ZnCdSe2 (#156), -3.6% biaxial strain in the (0001) plane, other dimensions held | HSE06 | calculated smallest valence-to-conduction band gap at the same k-point: 1.563 eV; vs measured: unstrained ZnCdSe2 (alloy, F-43m): band gap 2.1 eV (experimental value quoted from Adachi's 2009 compilation)